gadolinium yttrium oxide Gd3YO6 (Ia-3, No. 206) / HSE / computed minimum vertical gap between the valence and conduction bands: 5.32 eV
Ti3MgLa2Ca2O12 (P-1, No. 2) / r2SCAN+rVV10 / computed minimum vertical gap between the valence and conduction bands: 2.56 eV
X2-Y2SiO5 / HSE / computed minimum vertical gap between the valence and conduction bands: 6.48 eV / calculated density: 4.41 g/cm^3 / formation energy with respect to competing phases: -34 meV per atom; vs experiment: optical gap 6.69 eV (8 K), density 4.44 g/cm³ (single crystal, X-ray density, X-ray diffraction)
In2Ag2TeS3 (C2, No. 5) / HSE / computed minimum vertical gap between the valence and conduction bands: 1.32 eV